First-principles data

Within r²SCAN+rVV10 with independent particles and HSE06's gap, rock-salt strontium sulfide (structure from r2SCAN with the rVV10 vdW correction) is found to have an electronic contribution to the dielectric constant of 4.29. As measured, it has an electronic permittivity of 4.36 (rock-salt).
Within HSE06, CuSO4 (space group Pnma) (on the r2SCAN structure) (remark: on the structure from r²SCAN) is found to have an electronic contribution to the dielectric constant of 3.00.
orthorhombic copper germanate was studied in PBEsol, where its electronic contribution to the dielectric constant equals 6.05. When it is measured, the electronic permittivity is 3.5 (along x).
Within HSE06, MgO (space group Fm-3m) is found to have an electronic contribution to the dielectric constant of 2.97. Experimentally, it has an electronic permittivity of 3 (square of refractive index).
Within HSEsol, triclinic zinc molybdate is found to have an electronic contribution to the dielectric constant of 3.33.
xenotime terbium phosphate was studied in PBE, where its electronic contribution to the dielectric constant equals 3.30.
Within PBE+D3, KI (space group Fm-3m) is found to have an electronic contribution to the dielectric constant of 2.91. In the lab, KI (Fm-3m) shows an electronic permittivity of 2.69 (NaCl structure, square of refractive index).
K2Mo2O7 (space group P-1) was studied in r2SCAN, where its electronic contribution to the dielectric constant equals 3.14.
Within PBEsol, lanthanum dititanate (space group P2_1) is found to have an electronic contribution to the dielectric constant of 5.73.
huebnerite manganese tungstate (structure relaxed with r2SCAN+D4) was studied in HSE06 (remark: on the structure from r²SCAN+D4), where its electronic contribution to the dielectric constant equals 4.92. When it is measured, the electronic permittivity is 6.25 (monoclinic wolframite-type, single crystal, along c, 10 K, polarized infrared reflectivity).
Within B3LYP, rock-salt CaSe (space group Fm-3m) is found to have an electronic contribution to the dielectric constant of 4.85. Measurements on it find an electronic permittivity of 5.04 (rock-salt).
Within r²SCAN+rVV10 with independent particles and HSE06's gap, zinc telluride (space group F-43m) (structure from r2SCAN with the rVV10 vdW correction) is found to have an electronic contribution to the dielectric constant of 7.44. As measured, it has an electronic permittivity of 7.28.
pyromorphite (lead chlorophosphate) was studied in B3LYP, where its electronic contribution to the dielectric constant equals 3.78.
Within PBEsol, lithium molybdate (space group R-3) is found to have an electronic contribution to the dielectric constant of 2.90.
Within r²SCANh, lead(II) oxide (space group P4/nmm) is found to have an electronic contribution to the dielectric constant of 5.24.
rock-salt barium oxide was studied in r²SCAN+D3, where its electronic contribution to the dielectric constant equals 3.89. Experimentally, it has an electronic permittivity of 3.9 (from n squared).